First-principles data

LAK run on F4HgRb2 (I4/mmm, #139), 2 GPa finished: volume = 20 Å³ per atom
r2SCAN run on rock-salt MgSe (Fm-3m) finished: volume = 20 Å³ per atom
r2SCAN+D3(BJ)-ATM run on In3GaO6 (R32) finished: volume = 12 Å³ per atom
MACE-MPA-0 (machine-learned potential) run on HfO6Sc2Sr (P4/mmm, #123), 3 GPa finished: volume = 13 Å³ per atom
EDIP (force field) run on Si (Ia-3), -2% biaxial strain in the (001) plane finished: volume = 19 Å³ per atom [expt.: unstrained Si (Ia-3): volume 18.26 Å³/atom (diffraction)]
PBE+D3(BJ) run on HfSSe (P6_3mc, #186) finished: volume = 23 Å³ per atom
Tersoff (force field) run on SiGe (Pmma), -3% biaxial strain in the (010) plane finished: volume = 20 Å³ per atom
PBEsol run on Hf2N3Ta (Cm, #8) finished: volume = 11 Å³ per atom